Calculated properties

According to SevenNet-l3i5 (machine-learned potential), tetragonal Al5RhZr (space group P4/mmm) ((100) plane strained biaxially by -0.8%) has a volume of 17 Å³ per atom. At the DFT-r2SCAN level, tetragonal Li10O9Zn4 (space group P42/nmc) ((001) plane strained biaxially by +0.5%) shows a volume of 9 Å³ per atom. At the DFT-PBEsol level, rhombohedral Al2AsCNO (space group R-3m) shows a volume of 11 Å³ per atom. According to PET-OMAD-S+D3(BJ) (machine-learned potential), γ-GaSe (space group R3m) has a volume of 23 Å³ per atom. In experiments on GaSe (P63/mmc), the volume is 24.24 Å³/atom (diffraction). At the DFT-HSE06 level, La4Ru4AlGa (space group C2) shows a volume of 22 Å³ per atom. According to HISS, cubic SrZn5 (space group F-43m) has a volume of 19 Å³ per atom. When SrZn5 (Pnma) is measured, the volume is 19.59 Å³/atom (diffraction). At the DFT-PBEsol level, Mg2CdZn2Se5 (space group I-4m2) shows a volume of 25 Å³ per atom. According to DFT-PBEsol, cubic CuNi2Sn (space group Fm-3m) (+3% uniaxial deformation along [110]) has a volume of 13 Å³ per atom. Experimentally, unstrained CuNi2Sn (Fm-3m) has a volume of 13.05 Å³/atom (diffraction). According to DFT-PBEsol, hexagonal HfO6SrTi2 (space group P-6m2) has a volume of 13 Å³ per atom. At the PET-OMAD-S (machine-learned potential) level, orthorhombic indium(III) tungstate (space group Pbcn) ((001) plane strained biaxially by +3%) shows a volume of 20 Å³ per atom. When unstrained In2W3O12 (Pbcn) is measured, the volume is 18.38 Å³/atom (diffraction). At the SCAN+rVV10 level, Ba2SrHgO4 (space group P2/m) shows a volume of 19 Å³ per atom. At the DFT-PBEsol level, cubic C6FeMnN6Rb2 (space group Fm-3m) (-0.5% uniaxial deformation along [111]) shows a volume of 15 Å³ per atom. At the PET-OMat-S (machine-learned potential) level, tetragonal Co4Fe11MnNi2Pd2 (space group I4mm) shows a volume of 12 Å³ per atom. At the DFT-r2SCAN level, NiAg2Cu2Ir2 (space group P1) (Cm order with 82% unlike pairs) shows a volume of 14 Å³ per atom. At the DFT-HSE06 level, Y2SnTe4 (space group Cm) shows a volume of 35 Å³ per atom. At the DFT-r2SCAN level, tetragonal AsCsO4Rb2 (space group I-42m) shows a volume of 22 Å³ per atom. At the DFT-r2SCAN level, orthorhombic IrPSi (space group Pmn21) shows a volume of 15 Å³ per atom. According to EAM (force field), cubic CoTi7 (space group Pm-3) has a volume of 17 Å³ per atom. At the DFT-r2SCAN level, cubic cuprous phosphide (space group Pm-3m) shows a volume of 20 Å³ per atom. In experiments on Cu3P (P63cm), the volume is 12.48 Å³/atom (diffraction). At the DFT-r2SCAN level, rhombohedral Au3SSe3V (space group R3m) shows a volume of 26 Å³ per atom. According to DFT-PBEsol, monoclinic C4H4As8 (space group P21/c) (under an applied pressure of 16 GPa) has a volume of 12 Å³ per atom. According to DFT-PBEsol, cubic indium pyrosilicate (space group Fd-3m) ((001) plane strained biaxially by -1%) has a volume of 9 Å³ per atom. When unstrained In2Si2O7 (C2/m) is measured, the volume is 11.89 Å³/atom (300 K, diffraction). According to DFT-PBEsol, MgTaCu4 (space group F-43m) (+1.5% biaxial strain in the (001) plane) has a volume of 14 Å³ per atom. At the DFT-PBEsol level, trigonal CGd2N2O2 (space group P-3m1) shows a volume of 14 Å³ per atom.